TiWCu [P4/nmm] | DFT (r2SCAN) | volume per atom 15 Å³/atom
Sr3Zn [P4/mmm], no spin | r2SCAN+rVV10 | volume per atom 41 Å³/atom
SnV7 [I4/mmm] | DFT (PBEsol) | volume per atom 14 Å³/atom
CuCo [R-3m] | DFT (r2SCAN) | volume per atom 11 Å³/atom
Cu2Rh3Sb [P-3m1] | DFT (r2SCAN) | volume per atom 14 Å³/atom
Hf2Ni3Si [R-3m] | DFT (r2SCAN) | volume per atom 14 Å³/atom
zinc-blende HgSe [F-43m] | r2SCAN+rVV10 | volume per atom 29 Å³/atom; vs experiment: volume = 27.98 Å³/atom (diffraction)
Tl [Fm-3m], no spin | r2SCAN+rVV10 | volume per atom 29 Å³/atom; vs experiment: Tl (P63/mmc): volume = 28.57 Å³/atom (297 K, diffraction)
Au3Nb2 [I4/mmm] | DFT (r2SCAN) | volume per atom 17 Å³/atom
MoZn5 [Immm] | DFT (r2SCAN) | volume per atom 14 Å³/atom
Bi3SnGaZn [Imm2] | r2SCAN+rVV10 | volume per atom 33 Å³/atom
Pd2Ba5 [C2/c] | DFT (r2SCAN) | volume per atom 43 Å³/atom